Compound, Symmetry, Case, Functional, Remark, Mean atomic volume [A^3/atom], measured
Sn2SSe, "Pmm2, no. 25", -1% isotropic strain within the (001) plane, CHGNet 0.3.0 (machine-learned potential), -, 26.4, -
RuBiO3, "R3c, no. 161", +1% isotropic strain within the (0001) plane, MACE-MPA-0 (machine-learned potential), -, 12.8, -
TiO2, "Fd-3m, no. 227", -, PET-OMat-S+D3(BJ) (machine-learned potential), -, 24.6, TiO2 (P42/mnm): volume 10.41 Å³/atom (diffraction)
NaZn2, P6/mmm, at 8 GPa, SevenNet-0 (machine-learned potential), -, 16.5, -
Ba2Hf2N3F3, P-4m2, -, PET-MAD-S 1.6+D3(BJ) (machine-learned potential), -, 15.3, -
Ga2NAs, "Cm, no. 8", -0.5% isotropic strain within the (001) plane, MACE-MPA-0 (machine-learned potential), -, 17.2, -
HfZrTa2O8, Pm, -4.5% uniaxial strain along [100], PET-MAD-S 1.6 (machine-learned potential), -, 11.0, -
Al6Cu6Lu, "Immm, no. 71", -, PBE, -, 14.5, -
Na5Cl4Br, R-3m, -1.2% biaxial strain in the (0001) plane, PET-MAD-S 1.6+D3(BJ) (machine-learned potential), -, 21.9, -
Pt4GeSi3, "Pm, no. 6", -, PBEsol, -, 15.2, -
NbTaN2, "P-6, no. 174", -, PBEsol, -, 11.2, -
Ni2AsSb, P-6m2, -1.5% uniaxial strain along [11-20], PBEsol, -, 15.3, -
Ti2SiGe3, "Cm, no. 8", -, r²SCAN, -, 17.7, -
GeSiO4, "P2_1/c, no. 14", -, PBE+D3(BJ)-ATM, -, 8.1, -
C15 ZrZn2, Fd-3m, -, PBEsol, -, 16.1, volume 16.86 Å³/atom (diffraction)
ZrMoC2, P4/mmm, -, PET-OMAD-S (machine-learned potential), -, 11.3, -
GaYO3, "P3m1, no. 156", -, PBE, -, 13.3, -
ZnCa2O2Cl2, "I4/mmm, no. 139", at p = 15 GPa, PBEsol+D3, -, 13.7, -
Mo2Ta, "Fmmm, no. 69", +0.75% isotropic strain within the (001) plane, MACE-MPA-0 (machine-learned potential), -, 16.6, -
rhombohedral TiBaO3, -, at p = 3 GPa, rigid-ion Morse (force field), doubtful, 12.6, TiBaO3 (R3m) at ambient pressure: volume 12.84 Å³/atom (diffraction)
Al2Hf4CN, "P-3m1, no. 164", -, PET-OMat-S (machine-learned potential), -, 16.3, -
Cd5MgS3Se3, "P3m1, no. 156", -, PBEsol, -, 26.1, -
MnCo6O8, "R-3m, no. 166", -, PBE, -, 9.9, -
B2 RuHf, -, -, CHGNet 0.3.0 (machine-learned potential), -, 17.1, volume 16.90 Å³/atom (diffraction)
LiNbO3-type FeTiO3, -, +0.75% isotropic strain within the (0001) plane, PET-OMat-S (machine-learned potential), -, 11.0, unstrained FeTiO3 (R-3): volume 10.53 Å³/atom (diffraction)
TlFe3Te3, "P6_3/m, no. 176", +2% axial strain in the [0001] direction, PBEsol, -, 21.8, unstrained TlFe3Te3 (P63/m): volume 22.84 Å³/atom (diffraction)
Sb2CO5, Imm2, -, PBE+D3(BJ), -, 13.0, -
trigonal BaSi2, P-3m1, at 4 GPa, PBEsol, -, 23.1, BaSi2 (P-3m1) at ambient pressure: volume 25.20 Å³/atom (diffraction)
WSe3, P4/ncc, -, PBE+D3(BJ), -, 27.9, -
SnSi3Ge4, "Amm2, no. 38", at p = 3 GPa, PBE, -, 22.9, -
Cd4SSe3, "Cm, no. 8", -, PET-MAD-S 1.6 (machine-learned potential), -, 27.9, -
KInPI, R3m, -, PBEsol, -, 30.0, -